AlCdSiN<sub>3</sub> (space group #4), (100)-plane biaxial strain: -1.5% by GLLB-SC -> theoretical E<sub>g</sub> (direct) 4.234 eV
SnCdLi<sub>2</sub>S<sub>4</sub> (space group #121), (001) plane strained biaxially by +3%, remaining dimensions unchanged by RS-DDH -> theoretical E<sub>g</sub> (direct) 3.238 eV [experimental value: unstrained SnCdLi2S4 (Pmn21): band gap = 3.26 eV (powder, diffuse reflectance)]
CdCa<sub>2</sub>H<sub>6</sub> (space group #225) by evGW0@r2SCAN -> theoretical E<sub>g</sub> (direct) 2.265 eV
SrCa2Sb2 (space group P-3m1) by DFT-HSE06 -> theoretical E<sub>g</sub> (direct) 2.351 eV
K<sub>4</sub>IClBr<sub>2</sub> (space group #82) by DFT (LDA) -> theoretical E<sub>g</sub> (direct) 3.678 eV
Ti2Os3P2 (space group R3m) by r2SCAN0+SOC -> theoretical E<sub>g</sub> (direct) 1.212 eV
Zn<sub>2</sub>Cd<sub>2</sub>CaTe<sub>5</sub> (space group #160), uniaxial strain ∥ [0001]: +1.5%, transverse dimensions constant by DFT-PBEsol -> theoretical E<sub>g</sub> (direct) 0.640 eV
SnRbS<sub>2</sub>F (space group #11) by GW (G0W0@r2SCAN) -> theoretical E<sub>g</sub> (direct) 3.741 eV
AlGaScN<sub>3</sub> (space group #156), uniaxially strained by -1% along [1-100] by M06-SX -> theoretical E<sub>g</sub> (direct) 3.575 eV
Al<sub>4</sub>GaPAs<sub>4</sub> (space group #44) by r2SCAN+D3(BJ)-ATM+SOC -> theoretical E<sub>g</sub> (direct) 1.860 eV
Hg<sub>2</sub>Ge<sub>2</sub>P<sub>3</sub>As (space group #5) by DFT-HSE06 -> theoretical E<sub>g</sub> (direct) 0.564 eV, hole eff. mass (directional harmonic avg.) 0.092 mₑ
Ag2CdSiSe4 (space group I-42m), +0.5% uniaxial strain along [001] by DFT-HSE06 -> theoretical E<sub>g</sub> (direct) 1.446 eV, energy relative to the unstrained structure 0.066 meV atom⁻¹, uniaxial stress σ (positive in tension) 0.164 GPa
Zn<sub>2</sub>PbCs<sub>2</sub>S<sub>4</sub> (space group #12) by DFT-HSE06 -> theoretical E<sub>g</sub> (direct) 2.618 eV
cadmium gallate (space group #111), (001) plane strained biaxially by +2.4%, remaining dimensions unchanged by DFT (LDA) -> theoretical E<sub>g</sub> (direct) 1.246 eV [experimental value: unstrained CdGa2O4 (Fd-3m): band gap = 3.5 eV (powder, diffuse reflectance)]
Sn3TeS3Se2 (space group Cm) by HSE06+D3(BJ) -> theoretical E<sub>g</sub> (direct) 0.602 eV
GaIrS (space group #31) by DFT-r2SCAN -> theoretical E<sub>g</sub> (direct) 1.069 eV
RhCdTlCl<sub>6</sub> (space group #149), (10-10)-plane biaxial strain: +0.5% by HISS+SOC -> theoretical E<sub>g</sub> (direct) 4.029 eV, energy relative to the unstrained structure 0.136 meV atom⁻¹, mean in-plane stress σ<sub>∥</sub> (positive = tensile) 0.153 GPa
CuCaTeF (space group #129) by SCAN+rVV10 -> theoretical E<sub>g</sub> (direct) 2.091 eV
Li2BeSiSe4 (space group I-4) by SCAN0 -> theoretical E<sub>g</sub> (direct) 4.476 eV
2H-silicon carbide (space group #186) by DFT-PBEsol -> theoretical E<sub>g</sub> (direct) 3.858 eV [experimental value: SiC (cubic, F-43m): smallest direct gap = 6.0 eV (300 K)]
MgZn<sub>2</sub>O<sub>3</sub> (space group #164) by DFT-HSE06 -> theoretical E<sub>g</sub> (direct) 3.662 eV [experimental value: MgZn2O3 (alloy, P63mc): band gap = 3.99 eV (film, optical transmission)]
NbTaSrBa<sub>3</sub>O<sub>9</sub> (space group #156) by SCAN -> theoretical E<sub>g</sub> (direct) 3.758 eV
Ga<sub>2</sub>AgLiS<sub>4</sub> (space group #121) by PBE0 -> theoretical E<sub>g</sub> (direct) 3.300 eV
YFr<sub>3</sub>F<sub>6</sub> (space group #87) by HSE12s -> theoretical E<sub>g</sub> (direct) 7.988 eV
zinc-blende aluminum phosphide (space group #216) by DFT-HSE06 -> theoretical E<sub>g</sub> (direct) 4.154 eV [experimental value: smallest direct gap = 3.62 eV (experimental value from Madelung's handbook)]
Ga<sub>2</sub>ZnGeN<sub>4</sub> (space group #121) by DFT-HSE06 -> theoretical E<sub>g</sub> (direct) 2.993 eV [experimental value: Ga2ZnGeN4 (alloy, P63mc): band gap = 3.02 eV]
ZrSnO4 (space group Cmmm), at 2 GPa by DFT-HSE06 -> theoretical E<sub>g</sub> (direct) 4.024 eV
tetragonal perovskite cesium strontium chloride by DFT-HSE06 -> theoretical E<sub>g</sub> (direct) 6.714 eV
zinc-blende CdS (space group F-43m) by AM05 -> theoretical E<sub>g</sub> (direct) 1.076 eV [experimental value: band gap = 2.4 eV (zincblende, 300 K, direct)]
Hg2SeS (space group C2/m), on the lattice of Pb2SeS by DFT-r2SCAN -> theoretical E<sub>g</sub> (direct) 0.207 eV
geikielite (MgTiO3) (space group R-3), -3% uniaxial strain along [0001] by DD-r2SCANH -> theoretical E<sub>g</sub> (direct) 5.974 eV [experimental value: unstrained MgTiO3 (R-3): band gap = 3.7 eV (298 K)]
calcium magnesium silicide (space group #62) by DFT-HSE06 -> theoretical E<sub>g</sub> (direct) 0.356 eV [experimental value: band gap = 0.26 eV (photoemission)]